DFT results

Task: estimate the HSE06@PBE result for trigonal Mg2CaSb2 in P-3m1 (biaxial ε∥ = +1.5%, (0001) plane).
Answer: theoretical band gap 1.15 eV

Task: estimate the GGA-PBEsol result for orthorhombic Al5Ni2CoRu in Pmm2 (8 GPa) (remark: doubtful).
Answer: magnetic moment 0.15 μB per atom

Task: estimate the GGA-PBEsol result for monoclinic ZnSr2TeO6 in C2/m (remark: doubtful).
Answer: hole mass (harmonic mean over directions) 1.203 m_e

Q: What does GGA-PBE give for orthorhombic scandium monogermanide (ScGe) in Cmcm?
A: The density of states within about 0.2 eV of the Fermi level is 0.504 states/eV per atom and the mean Fermi velocity is 4.403 10⁵ m/s.

Q: What does LAK give for rhombohedral TiBi2SrO6 in R32 (remark: doubtful: it includes the strain energy of another functional's geometry)?
A: The formation energy is -2.09 eV per atom.

In experiments on LiCoF4 (P21/c), the ordered moment is 3.62 μB (for Co, at 2 K, by neutron diffraction, on a powder).
Q: What does r²SCAN give for LiCoF4 in P21/c (spins ferromagnetic)?
A: The largest spin moment on one atom is 3.084 μB.

Q: What does MACE-MPA-0 (machine-learned potential) give for Be2TaVB2 in P-6m2?
A: The bulk modulus is 318 GPa.

Task: estimate the MACE-MPA-0 (machine-learned potential) result for orthorhombic ordered Zr0.25Ti0.75Si in Pmm2 (remark: without LO-TO splitting).
Answer: highest zone-center phonon 368 cm⁻¹

Measurements on unstrained LaOCl (P4/nmm) find a volume of 19.47 Å³/atom (293 K, diffraction).
Task: estimate the GGA-PBE result for tetragonal lanthanum oxychloride (biaxial ε∥ = +4.5%, (100) plane).
Answer: volume 21.1 Å³ per atom

Q: What does MACE-MPA-0 (machine-learned potential) give for rhombohedral Zn3Cu2O5 in R3m?
A: The formation energy is -1.15 eV per atom.

Task: estimate the PBE+D3(BJ) result for trigonal lithium metaarsenite (LiAsO2) in P3m1.
Answer: electron effective mass 1.08 electron masses

Q: What does bond-order (force field) give for cinnabar-phase cadmium telluride ((10-10) biaxial strain, ε∥ = +3%, ε⊥ = 0)?
A: The energy relative to the unstrained cell is 16.93 meV/atom and the mean in-plane stress, positive in tension is 2.685 GPa.